Simulation summary

Ni₂SiO₄ spinel was studied in MACE-MPA-0 (machine-learned potential), where its G_Hill equals 112.2 GPa, its Hill Young's modulus E_H equals 292.8 GPa, its C11 equals 396.8 GPa, its C12 equals 175.9 GPa, its C44 equals 113.5 GPa and its Hill-averaged Poisson ratio equals 0.304. Experiment gives it a shear modulus of 106 GPa (spinel, single crystal, 298 K), a C11 of 366 GPa (spinel, single crystal, 298 K), a C12 of 155 GPa (single crystal, 293 K, Brillouin spectroscopy) and a C44 of 106 GPa (spinel, single crystal, 298 K). Experiment gives Ni2SiO4 (olivine, Pnma) a Poisson's ratio of 0.29 (single crystal, 298 K, Hill average of single-crystal constants, Brillouin scattering).